Simulation summary

Q: What does r2SCAN meta-GGA give for melilite-type Ca2BeSi2O7 (remark: without LO-TO splitting)?
A: The ω_max(Γ) is 1016 cm⁻¹.

Q: What does r2SCAN meta-GGA give for potassium scandium tetrafluoride (C2/m, monoclinic) (remark: without LO-TO splitting)?
A: The ω_max(Γ) is 607 cm⁻¹.

Q: What does r2SCAN meta-GGA give for Y3WO6(BO3) (P63) (remark: without LO-TO splitting)?
A: The ω_max(Γ) is 1344 cm⁻¹.

Task: estimate the r2SCAN meta-GGA result for petzite Ag3AuTe2 (remark: without LO-TO splitting).
Answer: ω_max(Γ) 179 cm⁻¹

Q: What does r2SCAN meta-GGA give for AgGeS2 (Pmn2_1, orthorhombic) (remark: has imaginary modes; without LO-TO splitting)?
A: The ω_max(Γ) is 381 cm⁻¹.

Q: What does r2SCAN+U give for Sr2VO4 (P2_1/c, monoclinic) (remark: without LO-TO splitting)?
A: The ω_max(Γ) is 784 cm⁻¹.
Experimentally, Sr2VO4 (tetragonal K2NiF4-type, I4/mmm) has a highest zone-centre phonon of 612 cm⁻¹ (ceramic, 13 K, infrared reflectivity).

Q: What does r2SCAN meta-GGA give for SrVSeO6 (P-31c, trigonal) (remark: without LO-TO splitting)?
A: The ω_max(Γ) is 754 cm⁻¹.

Q: What does r2SCAN meta-GGA give for ZnBeSe2 (Cm, monoclinic) (remark: without LO-TO splitting)?
A: The ω_max(Γ) is 514 cm⁻¹.

Task: estimate the r2SCAN meta-GGA result for MgIn2O4 (P4122) (remark: without LO-TO splitting).
Answer: ω_max(Γ) 667 cm⁻¹

Q: What does r2SCAN+rVV10 give for Ba6Te5Se (C2/m, monoclinic) (remark: without LO-TO splitting)?
A: The ω_max(Γ) is 119 cm⁻¹.

Task: estimate the r2SCAN meta-GGA result for CaCu2O4 (I4_1/amd, tetragonal) (remark: has imaginary modes; without LO-TO splitting).
Answer: ω_max(Γ) 679 cm⁻¹

Q: What does r2SCAN+U give for FeZr3F15 (R-3c, rhombohedral) (remark: without LO-TO splitting)?
A: The ω_max(Γ) is 648 cm⁻¹.

Task: estimate the r2SCAN meta-GGA result for eta-MgZn2 (P63/mmc) (remark: without LO-TO splitting).
Answer: ω_max(Γ) 269 cm⁻¹

Task: estimate the r2SCAN+rVV10 result for ordered Ba0.75Sr0.25S (Cmmm, orthorhombic) (remark: without LO-TO splitting).
Answer: ω_max(Γ) 245 cm⁻¹

Task: estimate the r2SCAN meta-GGA result for MgHgS2 (Cm) (remark: without LO-TO splitting).
Answer: ω_max(Γ) 344 cm⁻¹

Task: estimate the r2SCAN+U result for Ca2VWO6 (P2_1/c, monoclinic) (remark: without LO-TO splitting).
Answer: ω_max(Γ) 741 cm⁻¹

Q: What does r2SCAN+rVV10 give for Sc2Te3 (C2/m) (remark: without LO-TO splitting)?
A: The ω_max(Γ) is 262 cm⁻¹.

Q: What does r2SCAN meta-GGA give for Zn2SnSiAs4 (I-4, tetragonal) (remark: without LO-TO splitting)?
A: The ω_max(Γ) is 376 cm⁻¹.

Task: estimate the r2SCAN meta-GGA result for CaCu2O3 (Cmmm) (remark: without LO-TO splitting).
Answer: ω_max(Γ) 633 cm⁻¹

Task: estimate the r2SCAN meta-GGA result for silver(I) tellurate (C2/m, monoclinic) (remark: without LO-TO splitting).
Answer: ω_max(Γ) 689 cm⁻¹

Q: What does r2SCAN meta-GGA give for GaMoO4F (P4/nmm) (remark: has imaginary modes; without LO-TO splitting)?
A: The ω_max(Γ) is 999 cm⁻¹.

Task: estimate the r2SCAN+U result for MnCrNbO6 (P4_2nm, tetragonal) (remark: without LO-TO splitting).
Answer: ω_max(Γ) 821 cm⁻¹

Q: What does r2SCAN+U give for MgTaMoO6 (P4_2nm, tetragonal) (remark: without LO-TO splitting)?
A: The ω_max(Γ) is 866 cm⁻¹.

Task: estimate the r2SCAN meta-GGA result for Ca8N4S (F-43m) (remark: without LO-TO splitting).
Answer: ω_max(Γ) 489 cm⁻¹